How well do first-principles methods describe ε-InSe?

Highest zone-center phonon (calculated without LO-TO splitting)
- calculated, r2SCAN+rVV10: 228.5 cm⁻¹
- calculated, PET-OMAD-S+D3(BJ) (machine-learned potential): 229 cm⁻¹
- calculated, SevenNet-0+D3(BJ) (machine-learned potential): 235.2 cm⁻¹
- calculated, PET-OMat-S+D3(BJ) (machine-learned potential): 220.9 cm⁻¹
- calculated, LDA: 231.1 cm⁻¹
- calculated, vdW-DF3-opt2: 218.9 cm⁻¹
- calculated, SevenNet-l3i5+D3(BJ) (machine-learned potential): 212.7 cm⁻¹
- calculated, PBE+D3(BJ): 222.7 cm⁻¹
- calculated, vdW-DF2: 195.3 cm⁻¹
- calculated, HSE06+D3: 230 cm⁻¹
- calculated, r2SCAN+D3(BJ): 229.1 cm⁻¹
- calculated, MACE-MPA-0+D3(BJ) (machine-learned potential): 223.2 cm⁻¹
- calculated, rev-vdW-DF2: 218.3 cm⁻¹
- calculated, PET-MAD-S 1.6+D3(BJ) (machine-learned potential): 233.3 cm⁻¹
- experiment: 226 cm⁻¹ (Raman scattering)

Band gap
- calculated, GW (G₀W₀@PBE): 0.83 eV
- calculated, optB88-vdW: 0.21 eV
- calculated, HSE03: 0.89 eV
- calculated, HSE06: 1.05 eV
- calculated, r2SCAN: 0.70 eV
- calculated, r2SCAN+rVV10: 0.79 eV
- calculated, GW (G₀W₀@PBEsol): 0.77 eV
- calculated, LDA: 0.17 eV
- calculated, G0W0 with spin-orbit coupling: 1.39 eV
- calculated, DD-RSH-CAM: 1.50 eV
- calculated, PBE0: 1.60 eV
- calculated, revPBE+D3: 0.38 eV
- calculated, evGW0@r2SCAN: 1.38 eV
- calculated, PBE: 0.28 eV
- experiment: 1.31 eV (4 K, near-band-edge photoluminescence peak)

Lattice constant c
- calculated, r2SCAN+D3(BJ): 16.88 Å
- calculated, r2SCAN+rVV10: 16.84 Å
- calculated, PBE+D3(BJ): 16.61 Å
- calculated, HSE06+D3: 17.12 Å
- experiment: 16.7 Å (ε-2H, single crystal, undoped, melt-grown, convergent beam electron diffraction)
- experiment: 16.64 Å (X-ray diffraction)

Lattice constant a
- calculated, r2SCAN+rVV10: 4.019 Å
- calculated, HSE06+D3: 4.029 Å
- calculated, r2SCAN+D3(BJ): 4.023 Å
- calculated, PBE+D3(BJ): 4.036 Å
- experiment: 4.005 Å (X-ray diffraction)